Simulation summary

Formula; Space group; System; experiment; Functional; Remark; Result
AsMgPSi; C2, no. 5; I212121 order; -; GW (G0W0 from r2SCAN); -; theoretical band gap 2.00 eV
CdN2Si; I-42d, no. 122; -2.4% biaxial strain in the (001) plane; -; DFT (PBEsol); -; "hole eff. mass (directional harmonic avg.) 1.002 m0; E(ε) − E(0) 9.689 meV per atom; mean in-plane stress (negative in compression) -5.583 GPa"
carbon ditelluride (CTe2); P4_2/mnm, no. 136; at 4 GPa; -; rev-vdW-DF2; -; cell volume per atom 26.9 Å3/atom
Mn2FeInN; P4/mmm; -; -; SevenNet-l3i5 (machine-learned potential); -; "elastic stiffness constant C44 49.05 GPa; Voigt-Reuss-Hill Poisson ratio ν_VRH 0.361; longitudinal wave velocity of the polycrystalline aggregate 6.030 km s⁻¹; isotropic aggregate V_S 2.813 km s⁻¹; Θ_D (elastic) 416.2 K"
2H delafossite silver aluminate; -; +1.2% shear strain between [11-20] and [1-100]; -; DFT (PBEsol); doubtful: two programs disagree under PBEsol; hole eff. mass (directional harmonic avg.) 2.762 m0
Nb3Hf3GeSi2; P-62m; -; -; PBEsol+DMFT; -; "largest screened d-shell local moment in the paramagnetic phase 0.064 Bohr magnetons; largest instantaneous d-electron local moment 1.710 Bohr magnetons; QP mass enhancement 1.063"
NiPS3; C2/m; +3% uniaxial strain along [100], other dimensions held; NiPS3 (C2/m): optical gap = 1.8 eV (roughly, the onset of absorption above weak d–d peaks, between 10 and 400 K, by spectroscopic ellipsometry, on a single crystal); DFT (LDA); -; theoretical band gap 0.22 eV
α-quartz GeO2; P3121; -1% uniaxial strain along [0001]; -; DFT (r2SCAN); doubtful; hole eff. mass (directional harmonic avg.) 4.586 m0
AlCo2CuGaTi; Amm2, no. 38; -; -; DFT (r2SCAN); -; "volumetric mass density 7.302 g/cc; average distance from each atom to its closest neighbor 2.480 angstrom"
yttrium cobalt manganese oxide Y2CoMnO6; R-3, no. 148; -; -; vdW-DF-cx; -; "near-Fermi-level density of states (DOS, window half-width ≈ 0.2 eV) 0.198 states/eV per atom; spin polarization near E_F 88.38 %; largest atomic spin magnetic moment 2.984 Bohr magnetons"
CrPS2; C2/m; -; -; HSE12s; -; cell volume per atom 18.4 Å3/atom
TaCoGe2; P4/nmm; -; -; vdW-DF2; -; near-Fermi-level density of states (DOS, window half-width ≈ 0.2 eV) 0.617 states/eV per atom
Zr-Ru compound Zr4Ru; R-3m, no. 166; -; -; SevenNet-0 (machine-learned potential); doubtful: it relaxed to a cell whose proportions differ from the given one's by over 8%; "elastic stiffness constant C11 112.1 GPa; elastic stiffness constant C12 104.1 GPa; elastic stiffness constant C13 76.38 GPa; elastic stiffness constant C33 133.9 GPa; elastic stiffness constant C44 5.21 GPa"
B2Sb3N4P; I-4m2; -; -; PET-OMAD-S (machine-learned potential); -; cell volume per atom 13.4 Å3/atom
Mg-Ru-Pt-In compound MgRuPtIn; P4/mmm, no. 123; -; -; vdW-DF-cx; doubtful: it includes the strain energy of another functional's geometry; formation energy -0.24 eV per atom
silver gold sulfide Ag3AuS6; P1, no. 1; -; -; DFT (r2SCAN); -; B_0 45 GPa
AgIn8Bi2; C2/m; -2.4% biaxial strain in the (100) plane; -; DFT (PBEsol); -; "unit-cell parameter a 17.18 angstrom; cell parameter along the b axis 4.958 angstrom; cell length c 6.770 angstrom; volumetric mass density 8.430 g/cc; average distance from each atom to its closest neighbor 3.042 angstrom; shortest bond length from Bi to its first coordination sphere 3.180 angstrom"
cadmium bismuth chloride Cd2BiCl; R3m, no. 160; -; -; PET-OMAD-S (machine-learned potential); without LO-TO splitting; top zone-centre optical mode 160 cm^-1
titanium antimonide Ti3Sb; Cmcm, no. 63; -; -; PET-OMat-S (machine-learned potential); -; formation energy -0.36 eV per atom
AsHfSbTi; P6_3mc, no. 186; -; -; PBEsol+DMFT; -; "largest screened d-shell local moment in the paramagnetic phase 0.283 Bohr magnetons; largest instantaneous d-electron local moment 1.661 Bohr magnetons; QP mass enhancement 1.212"
tantalum zinc lead carbide Ta4ZnPbC2; P-6m2, no. 187; -; -; PET-OMAD-S (machine-learned potential); -; formation energy -0.34 eV per atom
chromium aluminum fluoride CrAlF6; Fm-3m, no. 225; on the lattice of MoAlF6; -; DFT (LDA); -; net spin moment 0.38 μB/atom
MgMn2O6Si; R3, no. 146; -; -; DFT (r2SCAN); not the ground state; "volumetric mass density 4.510 g/cc; average distance from each atom to its closest neighbor 1.855 angstrom; unit-cell parameter a 4.893 angstrom; cell length c 13.76 angstrom; average distance from the Si site to its 6 nearest neighbors 1.801 angstrom"
CdIn4Sb4Se; R3m, no. 160; -; -; PET-MAD-S 1.6 (machine-learned potential); -; lowest zone-center optical phonon frequency (negative if imaginary) 24.38 cm^-1
YAgAl; Imm2; -; -; DFT (r2SCAN); -; Θ_D (elastic) 335.0 K
HgSnSeTe; P63mc; -; -; N12-SX; -; "theoretical lowest direct bandgap 0.796 eV; median photon energy hν for optical transitions 3.416 eV"
Fe6PtPd; Fm-3m; +0.5% uniaxial strain along [001]; -; PBEsol+SOC; -; "near-Fermi-level density of states (DOS, window half-width ≈ 0.2 eV) 1.074 states/eV per atom; largest atomic spin magnetic moment 2.611 Bohr magnetons; largest orbital moment magnitude on any atom 0.072 Bohr magnetons"
La-Au compound LaAu5; P6/mmm, no. 191; -; -; DFT (LDA); -; cell volume per atom 19.9 Å3/atom
Mg-Pd-Ni compound Mg5Pd4Ni; P4/mmm, no. 123; -; -; MACE-MPA-0 (machine-learned potential); "doubtful: it relaxed to a cell whose proportions differ from the given one's by over 8%; without LO-TO splitting"; top zone-centre optical mode 289 cm^-1
Ge2In2S7; Fd-3m, no. 227; at 4 GPa; -; hybrid DFT (HSE06); -; theoretical band gap 0.00 eV
Fe-Ni compound Fe3Ni2; P4/mmm, no. 123; +1.6% uniaxial strain along [100]; -; DFT (LDA); -; theoretical band gap 0.00 eV
WGaI6; F-43m; -; -; PET-MAD-S 1.6 (machine-learned potential); without LO-TO splitting; top zone-centre optical mode 172 cm^-1